Within PBEsol, In2Ga2AlAs2Sb3 (Cm) is found to have a bulk modulus K of 53 GPa.
Within HSE06, NiAsTe (Pmn21) is found to have a ΘD (elastic) of 306.2 K.
Si7C (P-4m2) (at 10 GPa) was studied in rMS-RPBEl, where its cell volume per atom equals 16.3 A^3/atom.
germanium dioxide (Pna21) (+1% uniaxial strain along [100], other dimensions held) was studied in r2SCAN, where its lowest q = 0 optical phonon frequency ν_opt (minus sign if imaginary) equals 88.53 cm^-1, its direction-averaged optical dielectric constant equals 2.672 and its zero-frequency electronic refractive index (directional average) equals 1.635. As measured, unstrained GeO2 (P42/mnm) has an electronic permittivity of 4.4 (along c). As measured, unstrained GeO2 (quartz, P3121) has a refractive index of 1.735.
Within vdW-DF2, TiV2S4Se2 (P-3m1) is found to have a net magnetization of 0.23 Bohr magnetons per atom.
Zr2Mo (C2/m) was studied in HSE06, where its computed band gap equals 0.00 eV.
ZrSr6O8 (Fm-3m) (+1.5% uniaxial strain along [111]) was studied in r2SCAN, where its static k value equals 14.1.
Cu2NiTa (P4/mmm) was studied in HSE06 (remark: without LO-TO splitting), where its highest phonon wavenumber at q = 0 (without LO–TO splitting) equals 251 cm^-1.
Within PBEsol, Bi2Ca2Ba (P-3m1) is found to have a cell volume per atom of 39.3 A^3/atom.
Within r2SCAN+D3(BJ)-ATM+SOC, Nb2Ta2AsN3 (Pmm2) (remark: doubtful: it includes the strain energy of another functional's geometry) is found to have a formation enthalpy of -0.94 eV/atom.
SnAgCuBaS3Se (P1) was studied in evGW@r2SCAN, where its computed band gap equals 2.07 eV.
Cs3RbNa2P2 (P3m1) was studied in HSE06 (remark: doubtful: it relaxed to a cell whose proportions differ from the given one's by over 8%), where its cell volume per atom equals 40.3 A^3/atom.